monoclinic MgCN2 [C2/m] was studied in r2SCAN, where its shear modulus (Hill average) equals 30.28 GPa, its Young's modulus (Hill average) equals 83.11 GPa, its Poisson's ratio (Hill average) equals 0.372, its longitudinal speed of sound in a polycrystal equals 7.757 km/s, its transverse speed of sound in a polycrystal equals 3.500 km/s and its elastic Debye temperature equals 531.6 K.
triclinic ordered InAl0.5Ga0.5BAs3 [P1] was studied in PBEsol, where its shear modulus (Hill average) equals 45.68 GPa, its Young's modulus (Hill average) equals 114.7 GPa, its Poisson's ratio (Hill average) equals 0.255, its Vickers hardness (empirical estimate) equals 6.898 GPa and its longitudinal speed of sound in a polycrystal equals 5.114 km/s.
Within MACE-MPA-0 (machine-learned potential), tetragonal Ir2SmGe2 [I4/mmm] is found to have a shear modulus (Hill average) of 69.37 GPa, a Young's modulus (Hill average) of 179.0 GPa, an elastic constant C11 of 239.7 GPa, an elastic constant C12 of 95.96 GPa, an elastic constant C13 of 98.20 GPa and an elastic constant C33 of 215.8 GPa.
Within PET-OMAD-S (machine-learned potential), LaCN2I [P21/m] is found to have a shear modulus (Hill average) of 23.70 GPa, a Young's modulus (Hill average) of 62.36 GPa, a Poisson's ratio (Hill average) of 0.315, a longitudinal speed of sound in a polycrystal of 3.979 km/s, a transverse speed of sound in a polycrystal of 2.066 km/s and an elastic Debye temperature of 261.3 K.
monoclinic RuWN [P2/m] was studied in PET-OMAD-S (machine-learned potential), where its shear modulus (Hill average) equals 135.5 GPa, its Young's modulus (Hill average) equals 356.3 GPa, its Poisson's ratio (Hill average) equals 0.315, its longitudinal speed of sound in a polycrystal equals 5.868 km/s, its transverse speed of sound in a polycrystal equals 3.050 km/s and its elastic Debye temperature equals 452.0 K.
In the lab, SrCO3 (Pnma) shows a longitudinal speed of sound of 5.3 km/s (isotropic average from Brillouin elastic constants) and a transverse speed of sound of 2.8 km/s (isotropic average from Brillouin elastic constants). In the lab, SrCO3 (strontianite (aragonite type), Pnma) shows a shear modulus of 32 GPa (single crystal, 298 K, from single-crystal stiffnesses, Brillouin spectroscopy). Within PBEsol, orthorhombic SrCO3 [Imm2] is found to have a shear modulus (Hill average) of 16.43 GPa, a Young's modulus (Hill average) of 45.33 GPa, a Poisson's ratio (Hill average) of 0.380, a longitudinal speed of sound in a polycrystal of 4.821 km/s and a transverse speed of sound in a polycrystal of 2.124 km/s.
tetragonal Al3P2As [I-4m2] was studied in PET-MAD-S 1.6 (machine-learned potential), where its shear modulus (Hill average) equals 45.01 GPa, its Young's modulus (Hill average) equals 112.5 GPa, its elastic constant C11 equals 143.5 GPa, its elastic constant C12 equals 25.96 GPa, its elastic constant C13 equals 54.85 GPa and its elastic constant C33 equals 115.0 GPa.
Within MACE-MPA-0 (machine-learned potential), BaSr2Zn [P4/mmm] is found to have a shear modulus (Hill average) of 10.35 GPa, a Young's modulus (Hill average) of 25.97 GPa, an elastic constant C11 of 39.94 GPa, an elastic constant C12 of 4.72 GPa, an elastic constant C13 of 10.84 GPa and an elastic constant C33 of 27.15 GPa.
Within PET-OMat-S (machine-learned potential), trigonal ordered ZnTe0.875S0.125 [P3m1] is found to have a shear modulus (Hill average) of 23.01 GPa, a Young's modulus (Hill average) of 59.04 GPa, a highest zone-centre vibration of the computed cell of 257.5 cm⁻¹, an energy of mixing from ZnS and ZnTe in the P63mc structure of 20.34 meV/atom, a Poisson's ratio (Hill average) of 0.283 and a longitudinal speed of sound in a polycrystal of 3.780 km/s.
rhombohedral BiAl2LiO6 [R3] was studied in PBEsol, where its shear modulus (Hill average) equals 86.88 GPa, its Young's modulus (Hill average) equals 218.9 GPa, its elastic constant C11 equals 296.4 GPa, its elastic constant C12 equals 113.7 GPa, its elastic constant C13 equals 73.26 GPa and its elastic constant C33 equals 262.3 GPa.
Within MACE-MPA-0 (machine-learned potential), Y4ZrSc3P4 [C2/m] is found to have a shear modulus (Hill average) of 53.90 GPa, a Young's modulus (Hill average) of 133.2 GPa, a highest zone-centre vibration of the computed cell of 257.2 cm⁻¹, an energy of mixing from YScP and YZrP in the I4/mmm structure of 4.762 meV/atom, a Poisson's ratio (Hill average) of 0.236 and a longitudinal speed of sound in a polycrystal of 5.750 km/s.
Within PET-OMAD-S (machine-learned potential), tetragonal ordered NaBa0.5Sr0.5Sb [P-4m2] is found to have a shear modulus (Hill average) of 8.11 GPa, a Young's modulus (Hill average) of 21.85 GPa, an elastic constant C11 of 33.32 GPa, an elastic constant C12 of 20.54 GPa, an elastic constant C13 of 17.10 GPa and an elastic constant C33 of 39.40 GPa.
Within SevenNet-l3i5+D3(BJ) (machine-learned potential), rhombohedral ordered BeS0.2Se0.8 [R3m] is found to have a shear modulus (Hill average) of 41.79 GPa, a Young's modulus (Hill average) of 108.1 GPa, an elastic constant C11 of 150.5 GPa, an elastic constant C12 of 59.36 GPa, an elastic constant C13 of 50.60 GPa and an elastic constant C33 of 165.1 GPa.
Measurements on Nb0.5Ta0.5 (alloy, Im-3m) find a Debye temperature of 261 K. TaNb [P21/m] was studied in PET-OMat-S (machine-learned potential), where its shear modulus (Hill average) equals 21.97 GPa, its Young's modulus (Hill average) equals 63.25 GPa, its Poisson's ratio (Hill average) equals 0.440, its longitudinal speed of sound in a polycrystal equals 4.058 km/s, its transverse speed of sound in a polycrystal equals 1.330 km/s and its elastic Debye temperature equals 171.0 K.
orthorhombic ordered Cd0.25Zn0.75Se0.25Te0.75 [Amm2] was studied in PBEsol, where its shear modulus (Hill average) equals 20.58 GPa, its Young's modulus (Hill average) equals 54.18 GPa, its Poisson's ratio (Hill average) equals 0.317, its longitudinal speed of sound in a polycrystal equals 3.664 km/s and its transverse speed of sound in a polycrystal equals 1.898 km/s.
Within PBEsol, RbHgBiBr5Cl [P1] is found to have a shear modulus (Hill average) of 3.70 GPa, a Young's modulus (Hill average) of 9.92 GPa, a highest zone-centre vibration of the computed cell of 211.6 cm⁻¹, an energy of mixing from RbHgBiBr6 and RbHgBiCl6 in the P312 structure of -1.090 meV/atom, a Poisson's ratio (Hill average) of 0.341 and a longitudinal speed of sound in a polycrystal of 1.826 km/s.